Simulation summary

trigonal LiSr2HgSnBi (P3m1) by r²SCAN -> cell volume per atom 30.1 Å³ per atom
cubic In2Ge2O7 (Fd-3m) by r²SCAN -> cell volume per atom 10.5 Å³ per atom; vs experiment: In2Ge2O7 (C2/m): volume = 12.54 Å³/atom (diffraction)
triclinic Cu4SnO4 (P1) by r2SCAN+rVV10 -> cell volume per atom 11.0 Å³ per atom
triclinic Sc2SnTe5 (P-1) by r2SCAN+rVV10 -> cell volume per atom 30.8 Å³ per atom
monoclinic SrLa2CoO6 (P21/c) by r2SCAN+U -> cell volume per atom 13.8 Å³ per atom
LiReO4 (F-43m) by r²SCAN -> cell volume per atom 25.1 Å³ per atom; vs experiment: LiReO4 (P-1): volume = 14.47 Å³/atom (diffraction)
monoclinic Sr3LaScN4 (P21/c) by r2SCAN+rVV10 -> cell volume per atom 19.0 Å³ per atom
CaSiO3 (C2/c) by r²SCAN -> cell volume per atom 12.5 Å³ per atom; vs experiment: CaSiO3 (P-1): volume = 13.26 Å³/atom (diffraction)
hexagonal WReC (P63mc) by r²SCAN -> cell volume per atom 12.0 Å³ per atom
monoclinic CaHg2O3 (C2) by r²SCAN -> cell volume per atom 16.9 Å³ per atom
triclinic TmWO3(PO4) (P-1) by r2SCAN+rVV10 -> cell volume per atom 12.3 Å³ per atom
monoclinic GaAl4N5 (P21) by r²SCAN -> cell volume per atom 10.6 Å³ per atom